First-principles data

GGA-PBEsol predicts that a (110) slab of MgZrRhZn intermetallic (space group F-43m, cubic) (slab thickness = 6.8 Å) has a surface energy of 1.55 J/m².
PET-MAD-S 1.6 (machine-learned potential) gives the (100) surface of Cu2GeSTe2 (space group Imm2) (8.3 Å film) a surface energy of 0.34 J/m².
r2SCAN+SOC predicts that the barium gold tin arsenide Ba2Au2SnAs (space group P-6m2, hexagonal) has a computed band gap of 0.00 eV.
HSE predicts that the (010) surface of SrMg2CrN4 (space group Pmn21) (11.2 Å film) has a computed band gap of 2.51 eV.
HSE gives the (010) surface of Ba2ZnNAs (space group P21/m) (4.1 Å film) a computed band gap of 1.34 eV.
HSE predicts that a (001) slab of manganese cobalt germanide MnCoGe (space group Pnma, orthorhombic) (slab thickness = 7.0 Å) has a density of states within about 0.2 eV of the Fermi level of 0.207 states/eV per atom, a spin polarisation near the Fermi level of 26.12 % and a largest spin moment on one atom of 3.977 μB.
r²SCAN gives the (010) surface of TaRh6Pt5 (space group Cmmm) (17.4 Å film) a mean distance to the nearest neighbour of 2.680 Å, a distance between the film's outermost nuclei of 15.42 Å and a shortest distance between two atoms of 2.626 Å.
BEEF-vdW gives N at the O position (N_O) in WNiSrRaO6 (space group F-43m, cubic) (1 in every 24 substituted) (remark: not the ground state; doubtful: the moment doesn't fit the electron count, so bands are partly filled on this k-mesh) a computed gap between filled and empty levels of 0.000 eV.
HSE predicts that the (101) surface of Ti4FeRh (space group P4/mmm) (8.6 Å film) has a work function of 3.26 eV.
GGA-PBEsol gives NbMo3Co3 (space group P-6m2) a density of states within about 0.4 eV of the Fermi level of 1.071 states/eV per atom, a shear modulus (Hill average) of 132.6 GPa, a Young's modulus (Hill average) of 342.8 GPa, a highest zone-centre vibration of the computed cell of 351.6 cm⁻¹, an energy of mixing from Mo4Co3 and Nb4Co3 in the P6/mmm structure of -28.88 meV/atom and a Poisson's ratio (Hill average) of 0.292.
GGA-PBEsol gives a (100) slab of Ag2GaAl6 intermetallic (space group C2/m, monoclinic) (slab thickness = 16.9 Å) a surface energy of 1.13 J/m².
r²SCAN predicts that Ru at the Fe position (Ru_Fe) in tantalum iron sulfide Ta3FeS6 (space group P6322, hexagonal) (1 in every 4 substituted) has a density of states within about 0.4 eV of the Fermi level of 0.392 states/eV per atom, a spin polarisation near the Fermi level of -32.70 %, a net spin moment of the cell of 11.59 μB and a largest spin moment on one atom of 3.381 μB.
GGA-PBEsol gives Fe2SiGe (space group P4/mmm, tetragonal) (remark: doubtful) a density of states within about 0.4 eV of the Fermi level of 0.528 states/eV per atom.
GGA-PBEsol predicts that the (10-10) surface of HgBi2 (space group P-3m1) (3.9 Å film) (remark: doubtful) has a work function of 3.91 eV.
GGA-PBEsol predicts that the cobalt germanide CoGe2 (space group I4/mcm, tetragonal) has an energy of formation of -0.22 eV per atom.
rVV10 gives a neutral Se-on-Mo antisite (Se_Mo) in tungsten molybdenum selenide WMoSe4 (space group R3m, rhombohedral) (24 atoms per supercell) (remark: doubtful: the moment doesn't fit the electron count, so bands are partly filled on this k-mesh) a computed widest gap near the Fermi level of 0.301 eV and a computed gap between filled and empty levels of 0.000 eV. In the lab, Mo0.5W0.5Se2 (monolayer, P63/mmc) shows an optical gap of 1.65 eV (monolayer, 12 K, photoluminescence).
r²SCAN gives F substituting for O (site 2 of 4) in Ba2MnO3 (space group C2/c) (1 in 12) (remark: not the ground state) a net spin moment of the cell of 19 μB and a largest spin moment on one atom of 3.996 μB.
HSE gives a (110) slab of Rh5Cu intermetallic (space group P4/mmm, tetragonal) (slab thickness = 5.7 Å) (remark: doubtful: it includes the strain energy of another functional's geometry) a surface energy of 2.48 J/m².
r²SCAN predicts that a (110) slab of CoPd2Al3 intermetallic (space group P4/mmm, tetragonal) (slab thickness = 8.2 Å) has a density of states within about 0.2 eV of the Fermi level of 0.308 states/eV per atom, a spin polarisation near the Fermi level of -4.69 % and a largest spin moment on one atom of 1.418 μB.
HSE predicts that a (100) slab of magnesium cadmium mercury telluride Mg2Cd2HgTe5 (space group Imm2, orthorhombic) (slab thickness = 4.6 Å) has a mean distance to the nearest neighbour of 2.742 Å, a distance between the film's outermost nuclei of 2.828 Å and a shortest distance between two atoms of 2.727 Å.
r²SCAN gives Pd at the Ta position (Pd_Ta) in theta-TaN (space group P-6m2, hexagonal) (doped with 12.5% palladium) a density of states within about 0.4 eV of the Fermi level of 0.269 states/eV per atom.
SevenNet-0 (machine-learned potential) gives F at the O position (F_O) (site 7 of 8) in calcium ruthenium oxide Ca2Ru3O8 (space group P1, triclinic) (1 in every 16 substituted) a substitution energy of -1.05 eV.
r2SCAN+SOC gives a neutral Al-on-Ag antisite (Al_Ag) (site 3 of 3) in Sr2Ag4In3Al intermetallic (space group P-4m2, tetragonal) (30-atom cell, chemical potentials of the pure elements) (remark: doubtful: it includes the strain energy of another functional's geometry) a defect formation energy of -0.02 eV.
PET-OMat-S (machine-learned potential) predicts that MoSi3C4(010) surface (space group Cm, monoclinic) (slab thickness = 4.6 Å) has a surface energy of 2.03 J/m².
HSE predicts that Pt substituting for Cu in SrAgCu (space group I-4m2) (1 in 10) has a density of states within about 0.4 eV of the Fermi level of 0.337 states/eV per atom.
LDA predicts that NaGeSb (space group P63mc) (remark: doubtful: it includes the strain energy of another functional's geometry) has an energy of formation of -0.18 eV per atom.
r²SCAN gives the scandium hafnium oxide Sc3HfO (space group Cm, monoclinic) an energy of formation of -1.26 eV per atom.
GGA-PBEsol gives a (100) slab of VNi3 intermetallic (space group Pmmn, orthorhombic) (slab thickness = 8.1 Å) a work function of 5.06 eV.
GGA-PBEsol gives Ba2Mg4In3Ga intermetallic (space group C222, orthorhombic) a lattice constant a of 6.786 Å, a lattice constant b of 6.812 Å and a lattice constant c of 12.20 Å.
HSE gives In5N3P2(11-20) surface (space group R3m, rhombohedral) (slab thickness = 7.5 Å) an ionization potential of 5.58 eV.
MACE-MPA-0 (machine-learned potential) predicts that a (001) slab of Ti2Fe3Pt4 intermetallic (space group C2/m, monoclinic) (slab thickness = 7.7 Å) has a surface energy of 2.30 J/m².
r²SCAN gives the (010) surface of YTaN2O (space group Pmc21) (12.2 Å film) an ionization potential of 5.24 eV.